Computed values

Crystal  Space group  Method  Result  observed
C40 tantalum disilicide  P6_422, #181  PBEsol+SOC  plasma frequency along the a axis 3.2 eV; plasma energy along the c axis 4.0 eV  plasma energy = 2.6 eV (Drude fit to optical constants), plasma energy = 2.6 eV (optical)
Ti2ZnGa3  Cmmm, #65  r2SCAN meta-GGA  ħΩ_p 4.5 eV; rms Fermi velocity 0.52 ×10⁶ m/s; logarithmic average phonon frequency ω_log 22 meV; Allen–Dynes root-mean-square phonon frequency ω2 26 meV; λ⟨(ħω)²⟩ 160 meV²; phonon energy at which the cumulative electron-phonon coupling λ(ω) reaches half its total 22 meV  -
ScCd3  P6_3/mmc, #194  r2SCAN meta-GGA  plasma frequency along the a axis 4.4 eV; plasma energy along the c axis 4.5 eV  -
HoNiSi2  Cmcm  r2SCAN meta-GGA  ħΩ_p 4.9 eV; rms Fermi velocity 0.65 ×10⁶ m/s; sum of the spin-up and spin-down DOS at the Fermi energy 0.34 per eV per atom; electron-phonon coupling strength 0.39; electron–phonon transport coupling constant λtr 0.39; phonon energy ħω where cumulative λtr(ω) reaches λtr/2 20 meV  -